Simulation summary

We ran r2SCAN+D3(BJ)-ATM on Y3Sc3Al2N8 [R3m] and found that its mean electron effective mass is 0.30 electron masses.
When NaMgSb [P4/nmm] ([110] axis strained uniaxially by +2%) is calculated with DFT-LDA, the computed band gap is 1.01 eV.
When CuInSi2O6 [R3] is calculated with r²SCAN, the computed band gap is 0.63 eV.
When BaInGaO4 [Imma] is calculated with SevenNet-l3i5 (machine-learned potential), the formation energy is -1.84 eV per atom.
When BaCa2Sn [Cmcm] (biaxially strained by +1.6% in the (001) plane) is calculated with r²SCAN, the longest distance from Ca to its first shell of neighbours is 3.282 Å and the strain normal to the (001) plane is -2.213 %.
When MgCdS2 [P-3m1] is calculated with MACE-MPA-0 (machine-learned potential), the elastic constant C44 is 12.69 GPa, the Poisson's ratio (Hill average) is 0.365, the longitudinal speed of sound in a polycrystal is 4.951 km/s, the transverse speed of sound in a polycrystal is 2.281 km/s and the elastic Debye temperature is 284.2 K.
When NaGaGeSe4 [I-4] is calculated with GGA-PBEsol, the formation energy is -0.58 eV per atom.
We ran GGA-PBEsol on Ru5Co3 [Im-3m] (remark: doubtful) and found that its formation energy is 0.47 eV per atom.
We ran GGA-PBEsol on hexagonal Gd2O3 [P-3m1] (biaxially strained by -1.6% in the (11-20) plane) (remark: doubtful) and found that its hole mass (harmonic mean over directions) is 1.015 m_e.
We ran optB88-vdW on LaRuPb [P4/nmm] (on the lattice of LaRuGe) and found that its density of states within about 0.2 eV of the Fermi level is 0.974 states/eV per atom.
When FeCoPd4Ni5 [Cm] (biaxially strained by +1.5% in the (001) plane) is calculated with SevenNet-0 (machine-learned potential), the energy relative to the unstrained cell is 2.703 meV/atom and the mean in-plane stress, positive in tension is 2.028 GPa.
We ran r²SCAN on VSi2C3 [Cmc21] and found that its volume is 10.8 Å³ per atom.
When PdAu6Ga [I4/mmm] is calculated with r²SCAN, the formation energy is -0.12 eV per atom.
When FeCo4Ni8 [C2/m] is calculated with GGA-PBEsol, the lowest optical phonon at the zone centre (negative if imaginary) is 104.0 cm⁻¹.
When C6H3I3 [P212121] (at 3 GPa) is calculated with PET-MAD-S 1.6+D3(BJ) (machine-learned potential), the volume is 15.5 Å³ per atom. In the lab, C6H3I3 (P212121) at ambient pressure shows a volume of 18.62 Å³/atom (161 K, diffraction).
We ran r²SCAN on RbSc5Te4Se4 [Cm] (biaxially strained by +3.6% in the (001) plane) and found that its lattice constant a is 21.54 Å, its lattice constant b is 4.182 Å, its lattice constant c is 9.868 Å, its density is 4.423 g/cm³, its mean distance to the nearest neighbour is 2.842 Å and its shortest distance from Rb to its first shell of neighbours is 3.689 Å.